Task: estimate the DFT-PBEsol result for PbHf2SiO8 (P3m1).
Answer: calculated direct band gap 1.264 eV

Task: estimate the DFT-PBEsol result for ScAl5N6 (C2/m) (under uniaxial strain of +2% in the [010] direction).
Answer: mean atomic volume 8.9 A^3/atom

Q: What does DFT-PBEsol give for α-BiB3O6 (C2) (+1.5% biaxial strain in the (100) plane) (remark: doubtful)?
A: The harmonic average of the effective mass of holes over crystal directions is 1.614 mₑ.

Task: estimate the DFT-r2SCAN result for Hg3Zn3SeTe5 (P3m1) (+1% biaxial strain in the (0001) plane).
Answer: strain along the (0001) plane normal -0.656 %

Task: estimate the DFT-PBE result for ordered BaZr0.5Ti0.5O3 (Fm-3m).
Answer: mean atomic volume 14.2 A^3/atom

In the lab, RbI (Fm-3m) at ambient pressure shows a volume of 49.47 Å³/atom (diffraction).
Task: estimate the DFT-PBE result for RbI (P63/mmc) (at 1 GPa, started as wurtzite).
Answer: mean atomic volume 58.4 A^3/atom

Task: estimate the DFT-PBEsol result for W3Nb4 (R3m).
Answer: density 12.78 g/cm³, ⟨dNN⟩ 2.736 Å, a-axis lattice constant 3.037 Å, c lattice constant 45.03 Å and ⟨dNN⟩ (Nb site, 12-fold coordination) 2.919 Å

Task: estimate the DFT-PBE result for Ti4Co7Ge6 (Im-3m) (at 4.5 GPa).
Answer: mean atomic volume 12.9 A^3/atom

Task: estimate the MS2 result for NbW2MoSe8 (Pmm2) (remark: doubtful).
Answer: density of states N(E) averaged over approximately EF ± 0.4 eV 0.257 states/eV per atom

Task: estimate the DFT-PBE result for MgCuO2 (Pmn2_1).
Answer: density of states N(E) averaged over approximately EF ± 0.2 eV 0.667 states/eV per atom, spin polarization near EF -62.27 % and maximum spin magnetic moment on a single atom 0.528 Bohr magnetons

Task: estimate the DFT (LDA) result for WMo3O12 (Pm) (remark: doubtful: it includes the strain energy of another functional's geometry).
Answer: formation energy -2.24 eV/atom

Q: What does MACE-MPA-0 (machine-learned potential) give for RbScCuN2 (P-4m2)?
A: The lowest optical phonon frequency at Γ (imaginary shown as negative) is 56.18 cm-1.

Q: What does PET-MAD-S 1.6 (machine-learned potential) give for Si6Ge3CSn2 (P1) (+2% biaxial strain in the (010) plane)?
A: The mean atomic volume is 21.3 A^3/atom.

Experiment gives FeS2 (Pa-3) a volume of 13.25 Å³/atom (diffraction).
Task: estimate the MACE-MPA-0 (machine-learned potential) result for pyrite iron disulfide.
Answer: mean atomic volume 13.3 A^3/atom

Q: What does DFT-PBE give for MnPt2Al (Fm-3m)?
A: The mean atomic volume is 14.9 A^3/atom.

Task: estimate the HSE06@PBE result for ordered W0.75Mo0.25SSe (Cm) (sheared by +4.5% between the [001] and [010] axes).
Answer: calculated band-gap energy 1.23 eV

Task: estimate the SevenNet-0 (machine-learned potential) result for ZrVMn (Imma).
Answer: bulk modulus 173 GPa

Experiment gives Rb2TeCl6 (Fm-3m) a volume of 29.66 Å³/atom (diffraction).
Q: What does revPBE+D3(BJ) give for vacancy-ordered double perovskite rubidium hexachlorotellurate?
A: The mean atomic volume is 30.6 A^3/atom.

Task: estimate the DFT-PBEsol result for VNbO4 (P-4m2) (P = 4 GPa).
Answer: density of states N(E) averaged over approximately EF ± 0.2 eV 0.349 states/eV per atom, spin polarization near EF 84.22 % and maximum spin magnetic moment on a single atom 1.698 Bohr magnetons

Task: estimate the DFT-PBE result for IrCo2 (C2/c) ((001) biaxial strain, ε = -2.25%).
Answer: d_max from Co to its first coordination shell 2.578 Å and strain along the (001) plane normal 1.281 %

Task: estimate the PBEsol+D3(BJ) result for a 2D sheet of ordered In0.5Ga0.5S (remark: doubtful).
Answer: EA 3.79 eV

Task: estimate the DFT-HSE06 result for Li3CaGaTe4 (P-43m).
Answer: calculated direct band gap 1.441 eV

Task: estimate the DFT (LDA) result for PtCo3Ge2Si2 (Pm).
Answer: mean atomic volume 12.7 A^3/atom

Q: What does HSE06@PBE give for SrMg2Bi2 (P-3m1)?
A: The calculated band-gap energy is 1.04 eV.

Q: What does PBE+U give for KCoNb2O7 (Pmc2_1)?
A: The net magnetic moment μ is 0.00 Bohr magnetons per atom.

As measured, unstrained AgInS2 (I-42d) has a band gap of 1.87 eV (300 K).
Q: What does optB88-vdW give for chalcopyrite AgInS2 (I-42d) (-3% biaxial strain in the (110) plane)?
A: The calculated band-gap energy is 0.35 eV.

Task: estimate the DFT-PBEsol result for La2ScAlO6 (Fm-3m).
Answer: formation energy -3.47 eV/atom

In experiments on SnS2 (hexagonal, P-3m1), the band gap is 2.3 eV.
Task: estimate the DFT (LDA) result for tin disulfide (SnS2) (Fd-3m).
Answer: calculated band-gap energy 1.01 eV

Q: What does HSEsol give for Cd4Hg2SeS5 (P3m1) ((11-20) biaxial strain, ε = +3%) (remark: doubtful: it includes the strain energy of another functional's geometry)?
A: The strain energy Es is 15.67 meV/atom.

Q: What does DFT-PBEsol give for SnSiO4 (Pc) (+2% biaxial strain in the (001) plane) (remark: doubtful)?
A: The harmonic average of the effective mass of holes over crystal directions is 5.162 mₑ.

Experiment gives unstrained SnSe (Fm-3m) a volume of 27.27 Å³/atom (diffraction).
Q: What does DFT (LDA) give for rock-salt SnSe (Fm-3m) (-2.4% biaxial strain in the (110) plane)?
A: The mean atomic volume is 24.7 A^3/atom.

Q: What does DFT (LDA) give for CdCl2-type NiI2 (R-3m)?
A: The mean atomic volume is 25.0 A^3/atom.